First-principles data

zinc-blende InP (space group F-43m), neutral P vacancy, 32-atom cell, P-rich / PET-OMat-S (machine-learned potential) / energy of formation: 2.18 eV
Sr2PbO4-type cadmium stannate / PBEsol / cell length a: 5.588 angstrom / b lattice parameter: 9.953 angstrom / lattice constant c: 3.207 angstrom [lab value: a = 5.546, b = 9.888, c = 3.193 Å (diffraction, on the paper's own axes)]
W2C (space group Pbcn), (010) surface, 6.0 Å film / PBEsol / electronic density of states near the Fermi level (within about 0.2 eV): 0.648 states/eV per atom
Cu1 Ni1 Ru2 (11-20) (space group R-3m, #166), 7.8 Å thin film / PBEsol / electronic density of states near the Fermi level (within about 0.2 eV): 1.492 states/eV per atom
Mo1 Sn6 W2 (space group C222, #21) / mBJ / computed Eg: 0.25 eV
MoReS4 (space group Cm), sheet, 3 layers / rVV10 / electronic density of states near the Fermi level (within about 0.2 eV): 0.455 states/eV per atom
Hf2Ta2S4Te3Se, sheet / PBE / mixing enthalpy ΔH_mix with respect to HfTaS2Se2 and HfTaS2Te2 in the same 2D structure: 0.660 meV per atom
Ge2 O6 Sn1 (space group C2, #5) / HSE06@PBE / computed largest energy gap near the Fermi level: 4.527 eV / computed HOMO-LUMO gap: 4.527 eV
Al5 Ga1 P6 (space group P3m1, #156), neutral Al on the P site (site 5 of 6), 36-atom host supercell, chemical potentials taken from the elemental phases / r²SCAN (remark: doubtful: it includes the strain energy of another functional's geometry) / energy of formation: 3.75 eV
rutile-type zirconia (100) (space group P42/mnm, #136), 12.3 Å thin film / r²SCAN (remark: doubtful: it includes the strain energy of another functional's geometry) / surface energy: 1.32 J/m^2 [lab value: ZrO2 (monoclinic, P21/c): mean surface energy 1.9 J/m² (surface enthalpy, derived from experimental data)]
Nb1 S3 Se1 Sn1 (space group Cm, #8), 2D sheet, 2-layer-thick film / LDA / electronic density of states near the Fermi level (within about 0.2 eV): 0.205 states/eV per atom
As1 Ge1 Se1 (space group Pnna, #52), 2D sheet, 3-layer-thick film / r2SCAN+D3(BJ) / energy of cleavage: 0.31 J/m^2